Q: What does PET-OMat-S (machine-learned potential) give for rhombohedral Fe₅NiO₈ (R3̄m, no. 166) ((0001) biaxial strain, ε = +1%) (remark: not the ground state)?
A: The mean atomic volume is 11.2 Å3/atom.

Q: What does SevenNet-l3i5 (machine-learned potential) give for rhombohedral Al₂CS (R3̄m, no. 166)?
A: The mean atomic volume is 12.6 Å3/atom.

Task: estimate the PET-OMat-S (machine-learned potential) result for MnFe2 (Fmmm) (-0.8% biaxial strain in the (010) plane).
Answer: mean atomic volume 11.1 Å3/atom

Q: What does PET-OMat-S (machine-learned potential) give for rhombohedral La₃Co₂ (R3̄, no. 148)?
A: The mean atomic volume is 24.8 Å3/atom.

Task: estimate the rev-vdW-DF2 result for monoclinic Cd₃SO₆ (P2₁/m, no. 11).
Answer: mean atomic volume 13.2 Å3/atom

Task: estimate the PET-OMat-S (machine-learned potential) result for orthorhombic ZnTe (Cmcm, no. 63).
Answer: mean atomic volume 24.2 Å3/atom
As measured, ZnTe (F-43m) has a volume of 28.22 Å³/atom (diffraction).

Q: What does PBE give for tetragonal BaIn₄Si₃ (P4/mmm, no. 123)?
A: The mean atomic volume is 26.4 Å3/atom.

Task: estimate the PET-OMat-S (machine-learned potential) result for tetragonal Fe₆CoPdNi₂ (P4mm, no. 99) (ε_[100] = +3%, uniaxial).
Answer: mean atomic volume 12.0 Å3/atom

Q: What does r²SCAN give for tetragonal Si₃C (P4̄m2, no. 115) ((001) biaxial strain, ε = +3.6%)?
A: The mean atomic volume is 15.4 Å3/atom.

Task: estimate the PBE+D3(BJ) result for β-ReCl₄ (ε_[001] = -1%, uniaxial).
Answer: mean atomic volume 23.9 Å3/atom

Q: What does PBE+D3 give for monoclinic CuC₅N₃H₄S (P2₁, no. 4)?
A: The mean atomic volume is 11.5 Å3/atom.
Measurements on CuC5N3H4S (P21) find a volume of 12.08 Å³/atom (293 K, diffraction).

Q: What does LDA give for cubic CdHgV₄O₈ (F4̄3m, no. 216) (remark: not the ground state)?
A: The mean atomic volume is 11.3 Å3/atom.

Q: What does r2SCAN+D4 give for MgCd2SeTe2 (Cm) (+1.5% uniaxial strain along [010])?
A: The mean atomic volume is 32.2 Å3/atom.

Task: estimate the PBEsol result for calcite-type MgCO₃ (at 5 gigapascals).
Answer: mean atomic volume 8.9 Å3/atom
Experimentally, MgCO3 (R-3c) at ambient pressure has a volume of 9.32 Å³/atom (diffraction).

Task: estimate the LDA result for rhombohedral ordered ZnSe₀.₅Te₀.₅ (R3m, no. 160) (ε_[0001] = +3%, uniaxial).
Answer: mean atomic volume 24.9 Å3/atom

Task: estimate the PBE result for Si11C (Pm) (+0.5% biaxial strain in the (001) plane).
Answer: mean atomic volume 18.7 Å3/atom